## (11-20) ilmenite-type zinc metagermanate surface, slab thickness = 10.0 Å
r²SCAN+D3(BJ) results
remark: doubtful: the cells may differ in a second way, such as a distortion that only some of them made, so their differences needn't come from the stated change
conduction band minimum below the vacuum level: 5.0 eV

## (010) Co1 Ni1 Si2 surface [Pmn21, orthorhombic], slab thickness = 10.3 Å
GGA-PBEsol results
average nearest-neighbour interatomic distance: 2.258 Å
slab thickness d between the centres of the outermost atoms: 9.461 Å
smallest interatomic separation: 2.253 Å

## Sc2TiSiO7 [Cm], (010) surface, 4.3 Å film
GGA-PBEsol results
conduction band minimum below the vacuum level: 2.1 eV

## (100) Nb1 O4 Ti1 surface [I-4m2, tetragonal], slab thickness = 5.9 Å
BLYP results
remark: doubtful
spin polarization P close to the Fermi level: 20.79 %

## C1 Ge7 [P-43m, cubic]
PET-OMat-S (machine-learned potential) results
polycrystalline shear modulus in the Voigt-Reuss-Hill approximation: 42.10 GPa
Young's modulus (Voigt–Reuss–Hill average): 105.2 GPa
highest Γ-point phonon frequency of the simulation cell: 494.0 cm^-1
ΔE_mix vs. Fd-3m C and Fd-3m Ge: 293.9 meV/atom
Poisson's ratio νH in the Hill approximation: 0.250
Vickers hardness HV from an empirical formula: 6.357 GPa

## Hf1 Pt1 S1 Se3 [Pm, monoclinic]
r²SCAN results
remark: doubtful: the gap is so narrow that the bands may be crossed or inverted
calculated minimum direct band gap: 0.695 eV

## (110) Al2 Ru1 surface [I4/mmm, tetragonal], slab thickness = 13.4 Å
r²SCAN results
work function φ: 4.5 eV

## (001) m-zirconium dioxide surface, slab thickness = 7.8 Å
GGA-PBEsol results
conduction band minimum below the vacuum level: 3.3 eV
experimental value: ZrO2 (phase not stated): electron affinity = 2.4 eV

## (100) Ge1 Pd1 Pt1 Si1 surface [Pmn21, orthorhombic], slab thickness = 7.2 Å
optB86b-vdW results
work function φ: 4.8 eV

## AlN [F-43m], (110) surface, 9.3 Å film
HSE06@PBE results
conduction band minimum below the vacuum level: 2.6 eV
experimental value: AlN (P63mc): electron affinity = 1.9 eV

## Li5 Na3 O4 [P-43m, cubic]
GGA-PBEsol results
mean high-frequency relative permittivity: 3.035
static refractive index n(0) averaged over directions: 1.742
ne − no: 0.000

## As1 Nb1 S4 [Cm, monoclinic], freestanding sheet, 2L
LDA results
remark: doubtful
work function φ: 6.0 eV

## Fe1 Ge1 Mn2 [Ama2, orthorhombic]
PET-OMat-S (machine-learned potential) results
cell volume per atom: 12 Å^3/atom

## Ag1 Li1 O1 [P-42m, tetragonal]
GGA-PBE results
length of lattice vector a: 4.479 Å
c: 8.972 Å

## Fe2 Pd1 Pt1 [I4/mmm, tetragonal]
PET-OMat-S (machine-learned potential) results
remark: without LO-TO splitting
highest phonon wavenumber at q = 0 (without LO–TO splitting): 255 cm^-1

## (110) Ga2 Ni1 Pt1 surface [P4/mmm, tetragonal], slab thickness = 4.2 Å
MACE-MPA-0 (machine-learned potential) results
surface energy: 0.7 J m⁻²

## S1 Se1 W1 [R3m, rhombohedral], freestanding sheet, layer number N = 1
PBE+D3(BJ) results
calculated minimum direct band gap: 1.814 eV
experimental value: S1 Se1 W1 (alloy, P63/mmc): optical gap = 1.77 eV (1 layer, micro-photoluminescence peak)

## Hf1 N3 Ti2 [Immm, orthorhombic], substitutional C on the N site (site 1 of 2), dopant: C, 16.7%
GGA-PBE results
length of lattice vector a: 3.096 Å
length of lattice vector b: 4.405 Å
c: 9.237 Å
average distance from the dopant site to its 6 nearest neighbors: 2.167 Å
ΔV/V (per-atom volumes): 0.968 %

## α-Ga2O3 [R-3c], (0001) surface, 6.8 Å film
GGA-PBE results
surface energy: 0.8 J m⁻²

## (010) Cd1 Mg2 O4 Zn1 surface [Cm, monoclinic], slab thickness = 8.4 Å
MACE-MPA-0 (machine-learned potential) results
surface energy: 1.0 J m⁻²

## Ge3 Si8 Sn1 [P3m1, trigonal], neutral missing Si atom (site 6 of 8), cell size N_atoms = 36
GGA-PBE results
average outward movement of the atoms coordinating the defect site: -0.275 Å
maximum displacement of a host atom from its unrelaxed position: 0.303 Å

## CaSb2 (calcium diantimonide), (010) slab, t ≈ 9 Å, outermost Ca atoms replaced with Eu
GGA-PBE results
work function φ: 3.6 eV

## SiSSe [P3m1], sheet, 4 layers
r²SCAN+rVV10 results
calculated minimum direct band gap: 1.115 eV

## 6H-zinc sulphide [P63mc, hexagonal], neutral native Zn interstitial, supercell of 36 atoms, under sulfur-rich conditions
MACE-MPA-0 (machine-learned potential) results
defect formation enthalpy ΔHf: 4.1 eV

## tetragonal WSi2 [I4/mmm], neutral Si-on-W antisite, under -3.6% of biaxial strain in the (001) plane, 27-atom cell, W-rich
PET-OMat-S (machine-learned potential) results
defect formation enthalpy ΔHf: 4.8 eV

## (111) Ru3 Ta1 surface [Pm-3m, cubic], slab thickness = 6.7 Å
r²SCAN results
remark: doubtful: it includes the strain energy of another functional's geometry
surface energy: 2.5 J m⁻²

## B2 Fe1 Ni1 [Pmc21, orthorhombic]
PET-OMat-S (machine-learned potential) results
formation enthalpy: -0.3 eV atom⁻¹

## C1 Ge1 Si1 Sn1 [Pmn21, orthorhombic], neutral missing Sn atom, cell size N_atoms = 32
LDA results
total magnetization of the cell: 0.000 Bohr magnetons
largest on-site spin moment: 0.000 Bohr magnetons

## Ga1 In1 S2 [P3m1, trigonal], freestanding sheet, 4L
PBE+D3(BJ) results
remark: doubtful
VBM depth below vacuum: 6.3 eV

## NbWTe4 [Pmn21], sheet, 2 layers
LDA results
work function φ: 5.0 eV

## C49 titanium disilicide [Cmcm, orthorhombic], substitutional W on the Ti site, 1 of 10 replaced
r²SCAN results
density of electronic states g(E) within roughly 0.4 eV on either side of the Fermi level: 0.309 states/eV per atom

## Li2MnFeV2O8 [C2/m]
GGA-PBEsol results
largest on-site spin moment: 3.788 Bohr magnetons